Simulation summary

α-Ti (space group P63/mmc, no. 194) by r²SCAN → density of electronic states g(E) within roughly 0.2 eV on either side of the Fermi level 0.876 states/eV per atom, mean Fermi velocity ⟨vF⟩ 3.230 10⁵ m/s
FeSi-type OsSi, (111) in-plane biaxial strain of +2% by r²SCAN → total energy per atom referenced to zero strain 16.15 meV atom⁻¹, average of the two in-plane principal stresses (tension taken as positive) 9.280 GPa
Ga2PAs (space group P3m1), at 1.5 GPa by GGA-PBEsol → average volume per atom 20.9 Å^3/atom
HfTi2VO8 (space group Cmmm, no. 65), (010) in-plane biaxial strain of -1.6% by DFT-LDA → distance from vanadium to the furthest atom in its first coordination sphere 1.954 Å, out-of-plane strain ε⊥ for the (010) orientation 0.557 %
MgFeO3 (space group R-3, no. 148) by GGA-PBEsol → a 4.918 Å, c lattice constant 13.59 Å, theoretical density 4.485 g/cm^3, mean nearest-neighbour distance 1.905 Å
SiSn (space group P3m1) by DFT-LDA (remark: doubtful) → me* 0.15 m₀
Co5Rh (space group Pmm2, no. 25) by r²SCAN → average volume per atom 11.4 Å^3/atom
Au3Ag (space group Pm-3m, no. 221), in the unit cell of Au3Zn by GGA-PBEsol → bulk modulus B 197 GPa
Ti2Al3 (space group R-3m, no. 166) by PET-OMat-S (machine-learned potential) → elastic constant C11 82.34 GPa, elastic constant C12 158.5 GPa, elastic constant C13 39.68 GPa, elastic constant C33 235.9 GPa, elastic constant C44 6.43 GPa
Zr2RuNb2N5 (space group R3m, no. 160) by PET-OMAD-S (machine-learned potential) → enthalpy of formation -1.18 eV per atom
ordered InAs0.75Sb0.25 (space group Cm, no. 8) by MACE-MPA-0 (machine-learned potential) → average volume per atom 31.3 Å^3/atom
Ag3AsS3 (space group R3c, no. 161) by SevenNet-0 (machine-learned potential) (remark: doubtful: it relaxed to a cell whose proportions differ from the given one's by over 8%) → enthalpy of formation -0.11 eV per atom [observed: formation enthalpy = -111 kJ/mol (by high-temperature calorimetry)]
VS2 (space group P42/mnm, no. 136) by GGA-PBEsol → density of electronic states g(E) within roughly 0.2 eV on either side of the Fermi level 0.771 states/eV per atom
ordered Al0.75In0.25N (space group Pm-3m, no. 221) by HSE06@PBE → calculated minimum direct band gap 4.729 eV
ZrTiGe2 (space group Amm2), -1.5% uniaxial strain along [100] by GGA-PBE → distance from germanium to the furthest atom in its first coordination sphere 3.272 Å, average strain perpendicular to the loading direction 0.673 %
CaZn5O6 (space group R3, no. 146) by SevenNet-0 (machine-learned potential) → enthalpy of formation -1.69 eV per atom
Be4CdS5 (space group I-4m2, no. 119) by GGA-PBEsol → average volume per atom 16.0 Å^3/atom
Fe3Co3Si2 (space group R3m), -1% biaxial strain in the (0001) plane by DFT-LDA → average volume per atom 10.2 Å^3/atom
InAlN2 (space group Cm) by GGA-PBE → calculated Eg 1.29 eV [observed: Al0.5In0.5N (alloy, wurtzite, P63mc): optical gap = 2.56 eV (film, sputtered on sapphire, degenerate n-type 10^20-10^21 cm-3, Burstein-Moss shifted)]
SrCaHf2O6 (space group Pmm2, no. 25) by GGA-PBEsol → theoretical density 7.048 g/cm^3, mean nearest-neighbour distance 2.112 Å, a 4.071 Å, unit-cell parameter b 5.743 Å, c lattice constant 5.852 Å, mean distance between the strontium site and the 12 closest atoms 2.903 Å
ordered GeS0.5Se0.5 (space group Pmn21, no. 31) by GW (G₀W₀@PBE) → calculated minimum direct band gap 1.415 eV [observed: GeS0.5Se0.5 (alloy, Pnma): smallest direct gap = 1.38 eV (polarised absorption and photoreflectance)]
CaZn2Cu3 (space group Cmmm, no. 65), ε_[100] = -3%, uniaxial by r²SCAN → average volume per atom 15.5 Å^3/atom
K2TaVO6 (space group P4/mmm) by GGA-PBE → bulk modulus B 178 GPa
BaSrRu2O6 (space group Fm-3m, no. 225) by MACE-MPA-0 (machine-learned potential) (remark: without LO-TO splitting) → ω_max(Γ) 609 cm-1
InAuSb2 (space group R3m, no. 160) by DFT-LDA → theoretical density 7.541 g/cm^3, mean nearest-neighbour distance 2.676 Å, a 4.421 Å, c lattice constant 21.68 Å, mean distance between the gold site and the 4 closest atoms 2.647 Å
GaBP2 (space group P3m1), +2% biaxial strain in the (0001) plane, other dimensions held by PW91 (remark: without LO-TO splitting) → ω_max(Γ) 683 cm-1
Ti4GaC2Bi (space group P-6m2, no. 187), uniaxial strain ∥ [0001]: +1.5%, transverse dimensions constant by r²SCAN → density of electronic states g(E) within roughly 0.2 eV on either side of the Fermi level 0.456 states/eV per atom
orthorhombic tridymite (SiO2) (space group C2221, no. 20), ε_[100] = -0.8%, uniaxial by GGA-PBE → distance from oxygen to the furthest atom in its first coordination sphere 1.626 Å, average strain perpendicular to the loading direction -0.089 %
RuNi3Si4 (space group R3, no. 146) by GGA-PBE → theoretical density 6.782 g/cm^3, mean nearest-neighbour distance 2.385 Å, a 6.432 Å, c lattice constant 7.985 Å, mean distance between the ruthenium site and the 7 closest atoms 2.470 Å
HfNb2TiO8 (space group Cmm2, no. 35), ε_[001] = -3%, uniaxial by GGA-PBEsol → total energy per atom referenced to zero strain 9.075 meV atom⁻¹, axial stress under uniaxial loading (tensile positive) -7.696 GPa
PdPb2 (space group I4/mcm, no. 140) by GGA-PBEsol → enthalpy of formation -0.22 eV per atom
Cu3TaAs2I2 (space group Cmm2), at 6 GPa by PET-MAD-S 1.6 (machine-learned potential) (remark: without LO-TO splitting) → ω_max(Γ) 288 cm-1